First-principles data

r²SCAN gives PtCoO2 (space group R-3m) (+2.4% biaxial strain in the (0001) plane, other dimensions held) (remark: doubtful: the average over energy may be far from the value at the Fermi level itself, and can even change the other way) a density of states within about 0.2 eV of the Fermi energy of 0.106 states/eV per atom. r2SCAN+SOC predicts that Zn₃Zr₂TiN₆ (space group C2/m) has a cell volume per atom of 11.2 Å3/atom. HSE06+D3(BJ) gives BTe (space group R3̄m) a calculated bandgap of 2.09 eV. PET-OMAD-S (machine-learned potential) gives TiCuRhGa (space group F4̄3m) an enthalpy of formation of -0.54 eV atom⁻¹. rVV10 predicts that MnZnTe2 (space group P-4m2) has an enthalpy of formation of -0.19 eV atom⁻¹. r²SCAN predicts that Zr₃Hf₂NbN₆ (space group P3m1) has a density of states within about 0.4 eV of the Fermi energy of 0.331 states/eV per atom. r²SCAN predicts that Mg₄S₃O₅ (space group R3) (remark: doubtful) has a conduction-band effective mass of 1.32 mₑ. BEEF-vdW gives Cd₂ScPd₂ (space group C2/m) a density of states within about 0.2 eV of the Fermi energy of 0.514 states/eV per atom. PBEsol gives Ga₃Bi₃TeSe₅ (space group Cm) an enthalpy of formation of -0.31 eV atom⁻¹. PBEsol gives LaAg (space group Cmcm) an enthalpy of formation of -0.23 eV atom⁻¹. PBEsol predicts that Y₃GaSe₂ (space group Immm) ((001) biaxial strain, ε = +2%) has a density of states within about 0.2 eV of the Fermi energy of 0.247 states/eV per atom, an E_strain of 7.885 meV atom⁻¹ and an average in-plane stress (tensile positive) of 2.594 GPa. mBJ gives Mg3SeO2 (space group Cmc21) a conduction-band effective mass of 0.33 mₑ. r2SCAN+D3(BJ) gives Au₃Cu (space group Pm3̄m) (-4.5% [111] uniaxial strain, lateral dimensions fixed) an E_strain of 26.09 meV atom⁻¹ and a stress along the uniaxial loading direction (positive for tension) of -12.66 GPa. PBEsol predicts that VInF₃ (space group Pm3̄m) (remark: doubtful: the gap is so narrow that the bands may be crossed or inverted) has a calculated bandgap of 0.06 eV. PBEsol gives In₄Ga₂Sb₅As (space group P3m1) (remark: without LO-TO splitting) a top zone-centre optical mode of 234 cm⁻¹. WC predicts that AgGaSnSe₄ (space group I4̄) has an enthalpy of formation of -0.38 eV atom⁻¹. SOGGA predicts that ScPt₅Si (space group P4/mmm) has an enthalpy of formation of -0.96 eV atom⁻¹. r2SCAN+SOC gives TaV₂C₂ (space group R3̄m) an enthalpy of formation of -0.64 eV atom⁻¹. r²SCAN gives Cd2SSe (space group I41/amd) (+1.5% biaxial strain in the (001) plane, other dimensions held) a calculated bandgap of 0.23 eV. r²SCAN gives CdMg2OTe2 (space group C222) a density of states within about 0.2 eV of the Fermi energy of 0.032 states/eV per atom. Measurements on CrB (Cmcm) find a volume of 8.55 Å³/atom (diffraction). r²SCAN gives CrB (space group Pnma) a cell volume per atom of 8.2 Å3/atom. r2SCAN+D3(BJ) gives Pd3Sn2S2 (space group R-3m) an enthalpy of formation of -0.48 eV atom⁻¹. r2SCAN+D3(BJ) gives P₂Se (space group P2₁/m) ((001) biaxial strain, ε = +0.75%) (remark: without LO-TO splitting) a top zone-centre optical mode of 458 cm⁻¹. HSE06 predicts that Pb₂Sn₃HgS₆ (space group Cm) has a calculated smallest valence-to-conduction band gap at the same k-point of 1.171 eV. HSE06 gives Eu₄PtPd (space group C2/m) a density of states within about 0.2 eV of the Fermi energy of 0.367 states/eV per atom, a spin polarisation in the vicinity of the Fermi level of 10.02 % and a maximum local spin moment of 6.960 Bohr magnetons. r²SCAN predicts that CrNiSe₂ (space group P3̄1m) (remark: not the ground state; doubtful) has a density of states within about 0.4 eV of the Fermi energy of 0.612 states/eV per atom, a spin polarisation in the vicinity of the Fermi level of -1.66 %, an elastic constant C11 of 64.44 GPa, an elastic constant C12 of 89.04 GPa, an elastic constant C13 of 38.02 GPa and an elastic constant C33 of 106.5 GPa. Stillinger-Weber (force field) predicts that ZnHg₂TeSSe (space group P2₁) has a Voigt–Reuss–Hill shear modulus of 21.99 GPa, a Hill-averaged Young's modulus of 58.71 GPa, a νH of 0.335, a longitudinal sound velocity vl (polycrystalline) of 3.494 km s⁻¹, a transverse sound velocity vt of the polycrystalline aggregate of 1.741 km s⁻¹ and a ΘD (elastic) of 194.1 K. r2SCAN+rVV10+SOC predicts that K2CaCdSb2 (space group P-4m2) (+2.4% uniaxial strain along [100], other dimensions held) has a calculated bandgap of 0.92 eV. r2SCAN-L predicts that Co₆N (space group P3̄1m) has a net spin moment of 1.38 Bohr magnetons per atom. r²SCAN predicts that Hf₂V₂CN₂ (space group Imm2) has a density of states within about 0.2 eV of the Fermi energy of 0.534 states/eV per atom. HSE06 predicts that BaSr2Te3 (space group P-3m1) has a calculated smallest valence-to-conduction band gap at the same k-point of 3.044 eV. PBEsol gives Pb₃GeS₄ (space group Amm2) a cell volume per atom of 23.6 Å3/atom.